Computed values

Formula; Symmetry; Case; measured; Method; Result
cubic spinel Ge3N4; -; -; refractive index = 2.4 (Brillouin scattering combined with laser ultrasonics); AK13; "onset of strong absorption (10 per μm) 4.411 eV; reflectance at 589 nm 17.94 %; refractive index at 589 nm 2.469; extinction coefficient at 589 nm 0.000; refractive index at 193 nm 2.994; extinction coefficient at 193 nm 0.849"
NbScP2; P4/mmm; -; -; OFR2; "density of states within about 0.2 eV of the Fermi level 0.546 states/eV per atom; mean Fermi velocity 5.977 10⁵ m/s"
ZnSe; P42/mnm; -0.75% biaxial strain in the (100) plane; -; Stillinger-Weber (force field); "energy relative to the unstrained cell 0.880 meV/atom; mean in-plane stress, positive in tension -0.726 GPa"
Na2K3Br5; I4/mmm; at the lattice parameters of K3In2Br5; -; GW (G0W0 from r2SCAN); calculated smallest direct gap 6.417 eV
SrClI; C2/m; at the lattice parameters of CaClI; -; HSE06+D3(BJ); mean electron mass 0.60 electron masses
wurtzite ZnO; P6_3mc; +2.4% (10-10) biaxial strain; unstrained ZnO (P63mc): volume = 11.90 Å³/atom (293 K, diffraction); PBEsol; volume 12.0 Å³ per atom
Pt2NbLi; P4/mmm; -; -; r2SCAN; bulk modulus 146 GPa
KLuS2; R-3m; -; volume = 24.61 Å³/atom (301 K, diffraction); HSE06; volume 25.0 Å³ per atom
C2Si3; Imma; -; -; OFR2; density of states within about 0.2 eV of the Fermi level 0.190 states/eV per atom
C6H12Se2; P-1; -; -; rVV10; mean electron mass 2.53 electron masses
CSi5; P2/c; -; -; HSE06; calculated smallest direct gap 0.341 eV
Ir2FeHf3; P4/mmm; -; -; r2SCAN; "lattice constant a 3.224 Å; lattice constant c 9.713 Å; density 16.04 g/cm³; mean distance to the nearest neighbour 2.772 Å; shortest distance from Hf to its first shell of neighbours 2.749 Å; longest distance from Hf to its first shell of neighbours 3.321 Å"
Zn4Cu4Pd4Ti2ZrHf; I-42m; -; -; r2SCAN; volume 14.8 Å³ per atom
SnTi2Ca2O8; C2/m; -; -; r2SCAN+rVV10; calculated band gap 3.45 eV
Sn3TiSSe7; P3m1; -; -; r2SCAN+D3(BJ)-ATM+SOC; energy of formation -0.65 eV per atom
Pb2SnSi13; P-42m; -2.4% (001) biaxial strain; -; PBEsol; volume 22.1 Å³ per atom
In2Li3; R-3m; +1% (0001) biaxial strain; -; PBEsol+D3(BJ); density of states within about 0.2 eV of the Fermi level 0.216 states/eV per atom
MnRuLaSi2; I-4m2; -; -; r2SCAN; net moment 0.54 μB per atom
tellurite (TeO2); -; -3% (001) biaxial strain; -; MACE-MPA-0+D3(BJ) (machine-learned potential); "energy relative to the unstrained cell 8.189 meV/atom; mean in-plane stress, positive in tension -2.785 GPa"
Mn2PtPdNi2; P4/mmm; at 6 GPa; -; PBEsol; calculated band gap 0.00 eV
Ti2ZrPb3O9; P4/mmm; -; -; PBEsol; hole mass (harmonic mean over directions) 0.422 m_e
Mn2N; Pnnm; biaxially strained by +2% in the (001) plane, cell otherwise fixed; unstrained Mn2N (orthorhombic, Pbcn): ordered moment = 1.6 μB (for Mn, 120 K); WC; "density of states within about 0.2 eV of the Fermi level 0.621 states/eV per atom; spin polarisation near the Fermi level -18.56 %; largest spin moment on one atom 2.313 μB"
Zn4HgS3Se2; I-4m2; -; -; PET-MAD-S 1.6 (machine-learned potential); bulk modulus 66 GPa
Au2NiCo3Mn2N; Fmm2; -; -; r2SCAN+rVV10; "density of states within about 0.2 eV of the Fermi level 0.604 states/eV per atom; spin polarisation near the Fermi level -30.14 %; largest spin moment on one atom 3.382 μB"